Simulation summary

| crystal | symmetry | case | functional | remark | result | expt. |
|---|---|---|---|---|---|---|
| Ag<sub>4</sub>BaSb<sub>2</sub> | R-3m | - | DFT-r2SCAN | - | mean density of states in a window of roughly ±0.2 eV centred on E<sub>F</sub> 0.130 states/eV per atom | - |
| GaZr<sub>6</sub>Si | P-6m2 | at the lattice parameters of Ti<sub>6</sub>GaSi | DFT-r2SCAN | - | average nearest-neighbor distance 2.735 angstrom; Zr-site bond length averaged over the 12 nearest neighbours 2.824 angstrom | - |
| AlHf<sub>2</sub>C MAX phase | P6<sub>3</sub>/mmc | - | DFT-HSE06 | - | heat of formation -0.79 eV per atom | - |
| SnZn<sub>3</sub>Co<sub>4</sub> | I4/mmm | - | DFT-PBEsol | - | heat of formation -0.04 eV per atom | - |
| cubic diamond (carbon) | - | - | mBEEF | - | mean atomic volume 5.6 Å^3/atom | volume 5.67 Å³/atom (293 K, diffraction) |
| K<sub>4</sub>RbCsCl<sub>6</sub> | C2/m | at the lattice parameters of CsRbK<sub>4</sub>Br<sub>6</sub> | DFT-HSE06 | - | average nearest-neighbor distance 3.362 angstrom; Cl-site bond length averaged over the 6 nearest neighbours 3.420 angstrom | - |
| manganese disulfide | P-3m1 | +2.4% biaxial strain parallel to (0001) | DFT (LDA) | - | net magnetic moment μ 0.83 Bohr magnetons per atom | - |
| Fe<sub>2</sub>Te<sub>3</sub>O<sub>12</sub> | P2<sub>1</sub>/c | - | r2SCAN+rVV10 | not the ground state; doubtful | hole effective mass m<sub>h</sub>* harmonically averaged over directions 2.783 m0 | - |
| Hf<sub>2</sub>CN | P4/nmm | - | PET-OMat-S (machine-learned potential) | - | mean atomic volume 12.1 Å^3/atom | - |
| MgSr<sub>2</sub>Cl<sub>6</sub> | C2/m | - | SOGGA | doubtful: it includes the strain energy of another functional's geometry | heat of formation -2.22 eV per atom | - |
| Sc4Ag2NiAl | R-3m | - | DFT-r2SCAN | - | single-crystal elastic constant C33 170.3 GPa; single-crystal elastic constant C44 34.39 GPa; Hill-averaged Poisson ratio 0.332; polycrystalline longitudinal elastic wave velocity v<sub>l</sub> 5.114 km s⁻¹; transverse acoustic velocity v<sub>T</sub> in polycrystalline form 2.562 km s⁻¹; elastic Debye temperature θ<sub>D</sub> 322.0 K | - |
| β-tungsten(VI) oxide | Pbcn | - | DFT-HSE06 | - | calculated minimum direct band gap 2.788 eV | WO3 (P21/c): smallest direct gap 3.5 eV (direct optical gap, photoelectrochemical) |
| Fe3Co4Ga | P4/mmm | - | r2SCAN+SOC | - | net magnetic moment μ 1.87 Bohr magnetons per atom | - |
| InSb<sub>2</sub>Al<sub>2</sub>P<sub>5</sub> | C222<sub>1</sub> | - | DFT-r2SCAN | - | heat of formation -0.05 eV per atom | - |
| C2F3N | P21/c | at 1.5 GPa | r2SCAN+D3(BJ) | - | mean atomic volume 12.6 Å^3/atom | - |
| Be<sub>6</sub>Cd<sub>2</sub>S<sub>5</sub>Te<sub>3</sub> | P3m1 | - | DFT-PBEsol | - | heat of formation -0.55 eV per atom | - |
| Ni<sub>2</sub>Co<sub>3</sub>Mn<sub>3</sub> | Immm | +1% biaxial strain parallel to (100) | DFT-PBEsol | - | lattice parameter a 2.880 angstrom; b-axis lattice constant 3.906 angstrom; c-axis length 15.56 angstrom; mass per unit volume 8.710 g/cc; average nearest-neighbor distance 2.404 angstrom; shortest bond length from Mn to its first coordination sphere 2.385 angstrom | - |
| Ti<sub>2</sub>Hf<sub>4</sub>SiGe<sub>3</sub> | Amm2 | uniaxial [100] strain of -1.2% | DFT-PBEsol | - | mean atomic volume 17.3 Å^3/atom | - |
| SrHOCl | P6<sub>3</sub>mc | - | DFT-HSE06 | - | mass per unit volume 3.094 g/cc; average nearest-neighbor distance 1.816 angstrom; lattice parameter a 4.161 angstrom; c-axis length 10.03 angstrom; shortest Sr–X distance (X any atom) 2.492 angstrom | - |
| NbBaP<sub>2</sub>O<sub>8</sub> | P-3m1 | under +2.25% shear between [0001] and [1-100] | DFT-r2SCAN | doubtful: a missing or small moment may come from starting with too little spin, or none | mean density of states in a window of roughly ±0.4 eV centred on E<sub>F</sub> 0.384 states/eV per atom | - |
| Ta<sub>2</sub>S<sub>5</sub> | C2/c | - | EV93 | - | calculated minimum direct band gap 0.801 eV | - |
| Sr2SnH8 | C2/m | - | evGW0@r2SCAN | - | calculated minimum direct band gap 4.835 eV | - |
| Ga<sub>3</sub>Pt<sub>5</sub> | Pbam | - | DFT-PBEsol | - | mean density of states in a window of roughly ±0.4 eV centred on E<sub>F</sub> 0.300 states/eV per atom; shear modulus (VRH average) 54.41 GPa; aggregate Young's modulus Y (VRH) 150.5 GPa; Hill-averaged Poisson ratio 0.383; polycrystalline longitudinal elastic wave velocity v<sub>l</sub> 4.137 km s⁻¹; transverse acoustic velocity v<sub>T</sub> in polycrystalline form 1.802 km s⁻¹ | - |
| Al<sub>4</sub>In<sub>2</sub>As<sub>5</sub>P | P3m1 | at the lattice parameters of Ga<sub>2</sub>Al<sub>4</sub>As<sub>5</sub>P | DFT-HSE06 | - | calculated energy band gap 1.67 eV | - |